DFT results

When InSbSe₃ (Cc) is calculated with LDA, the hole mass (harmonic mean over directions) is 0.505 m_e.
We ran r2SCAN+D3(BJ) on C₁₀H₆O₆ (C2/c) (at 4.5 GPa) (remark: doubtful) and found that its hole mass (harmonic mean over directions) is 1.614 m_e.
We ran PBEsol on ZnScInO₄ (R3m) (+2% biaxial strain in the (0001) plane, other dimensions held) (remark: doubtful: two programs disagree under PBEsol) and found that its hole mass (harmonic mean over directions) is 0.850 m_e.
We ran r2SCAN on SrO (Pm3̄m) (at 5 GPa) (remark: doubtful: two programs disagree under PBEsol) and found that its hole mass (harmonic mean over directions) is 0.736 m_e.
When Co₄AsP₃O₄ (Cm) is calculated with PBEsol (remark: doubtful), the hole mass (harmonic mean over directions) is 5.858 m_e.
We ran r2SCAN on NiBaO₂ (Cmcm) (remark: doubtful) and found that its hole mass (harmonic mean over directions) is 1.273 m_e.
We ran HSE06+D3 on C₁₂H₁₀N₂Te₂ (P1) (remark: doubtful) and found that its hole mass (harmonic mean over directions) is 6.518 m_e.
When Se (C222₁) (-3% uniaxial strain along [010]) is calculated with r2SCAN+D3(BJ) (remark: doubtful: it relaxed to a cell whose proportions differ from the given one's by over 8%), the hole mass (harmonic mean over directions) is 0.844 m_e, the energy relative to the unstrained cell is 0.928 meV/atom and the uniaxial stress, positive in tension is -0.225 GPa. In experiments on unstrained Se (trigonal, P3121), the hole mass is 1.4 m_e (density-of-states).
When C₃H₆N₈ (P1̄) (at 1 GPa) is calculated with HSE06+D3(BJ) (remark: doubtful), the hole mass (harmonic mean over directions) is 2.936 m_e.
When Al₅In₂P₄As₃ (R3m) is calculated with MGGAC, the hole mass (harmonic mean over directions) is 0.383 m_e.
We ran LDA on C₂₄H₁₆ (P2₁) (at 8 GPa) (remark: doubtful: the gap is so narrow that the bands may be inverted) and found that its hole mass (harmonic mean over directions) is 0.929 m_e.
We ran LAK on delafossite CuAlO2 (R-3m) (-2% uniaxial strain along [0001]) (remark: doubtful) and found that its hole mass (harmonic mean over directions) is 3.479 m_e. Experiment gives unstrained CuAlO2 (delafossite 3R, R-3m) a hole mass of 0.6 m_e (single crystal, in the basal plane, 300 K, ARPES).